Simulation summary

In2SnI6 (R3) by DFT-LDA => computed Eg 1.48 eV
YCo3 (R-3m), uniaxially strained by +1.6% along [0001] by vdW-DF-cx => computed Eg 0.00 eV
rock-salt YAs, at the lattice parameters of NpAs by HSE => computed Eg 0.00 eV
Ga3Sc4BN8 (P3m1) by HSE => computed Eg 2.96 eV
HgSe (P3221), uniaxially strained by +2.4% along [1-100] by DD-r2SCANH => computed Eg 2.21 eV [experiment: unstrained HgSe (F-43m): band gap 0.0 eV (zero-gap material)]
ScZn3AlO6 (R3m), pressurized to 3 GPa by DFT-LDA => computed Eg 2.33 eV
Sn4S5Te3 (P3m1), uniaxially strained by -1% along [1-100] by HSE06+D3(BJ) => computed Eg 0.00 eV
BaGe4O9 (P321), (11-20)-plane biaxial strain: +1.6% by r²SCAN => computed Eg 3.94 eV
chalcopyrite AgGaS2, (110)-plane biaxial strain: +1.6% by RS-DDH => computed Eg 2.11 eV [experiment: unstrained AgGaS2 (chalcopyrite, I-42d): band gap 2.64 eV (298 K, direct)]
Ca8Ni3Pt (Pm), uniaxially strained by -1.6% along [001] by HSE => computed Eg 0.00 eV
BiNbO4 (Cmc21), -0.75% biaxial strain in the (001) plane by TASK => computed Eg 3.31 eV [experiment: unstrained BiNbO4 (phase not stated): band gap 2.6 eV]
C5H3I2N (Fmm2) by HSE06+D3 => computed Eg 4.16 eV
K2CaTa2O7 (I4/mmm) by DD-RSH-CAM => computed Eg 5.17 eV
NiMoF6 (R-3), uniaxially strained by -1.2% along [0001] by GGA-PBEsol (remark: doubtful: the gap is so narrow that the bands may be crossed or inverted) => computed Eg 0.02 eV
ZrMnRh2 (P4/mmm) by PBEsol+DMFT => computed Eg 0.00 eV
Ta4N5 (I4/m), (100)-plane biaxial strain: -3% by r²SCAN => computed Eg 0.00 eV
fcc Fe (Fm-3m), -1.5% uniaxial strain along [110] by AM05 => computed Eg 0.00 eV [experiment: unstrained Fe (gamma, Fm-3m): band gap 0 eV (metallic, no gap)]
SrLaCuS3 (Cmcm), uniaxially strained by +1.6% along [010] by HSE => computed Eg 2.34 eV [experiment: unstrained SrLaCuS3 (alloy, Pnma): band gap 1.86 eV (diffuse reflectance)]
GeSe2 (Pa-3) by HSEsol => computed Eg 0.00 eV [experiment: GeSe2 (amorphous): optical gap 2.1 eV (298 K)]
Zn5HgSSe5 (R3), at the lattice parameters of Cd5HgSSe5 by M05-2X => computed Eg 3.65 eV
C6H10N4O (P-1) by DD-RSH-CAM => computed Eg 7.52 eV
AgCuAl4 (C2/m) by mBEEF => computed Eg 0.00 eV
C2H6Cl2SO (P21), pressurized to 4 GPa by DFT-LDA => computed Eg 2.43 eV
In2Al2PAs3 (Cmm2), +3% (001) biaxial strain, out-of-plane dimension fixed by HSE => computed Eg 1.33 eV
K4Cu2AsSb (Amm2), -3% strain along [100], no Poisson relaxation by DD-RSH-CAM => computed Eg 2.06 eV
ZnPbTi4N2 (P-6m2) by HSE => computed Eg 0.00 eV
InGa2Se4 (P-42m), +2.4% (100) biaxial strain, out-of-plane dimension fixed by DFT-LDA => computed Eg 0.00 eV
W5Si3 (I4/mcm), at 6 GPa by HSE => computed Eg 0.00 eV [experiment: W5Si3 (I4/mcm) at ambient pressure: band gap 0 eV (a metal, no gap)]
MgZn2O3 (P3m1), uniaxially strained by +1.2% along [11-20] by DSH => computed Eg 4.43 eV [experiment: MgZn2O3 (alloy, P63mc): band gap 3.99 eV (film, optical transmission)]
Cs2NaYbI6 (Fm-3m) by HSE (remark: doubtful: two programs disagree under PBEsol; 4f levels left out) => computed Eg 4.44 eV
NbW2Al6 (C222), pressurized to 6 GPa by TM => computed Eg 0.00 eV
SrSnZr2O6 (R3), pressurized to 16 GPa by DD-r2SCANH => computed Eg 4.06 eV